{"compound": "monoclinic MgCoMo2O8 (magnesium cobalt molybdenum oxide)", "space_group": "C2/m", "method": "r2SCAN", "largest on-site spin moment [μB]": 2.700}
{"compound": "rhombohedral CuInS2 (copper indium sulfide)", "space_group": "R3m", "method": "PBE", "volume [Å3/atom]": 20, "measured": "CuInS2 (I-42d): volume 21.22 Å³/atom (diffraction)"}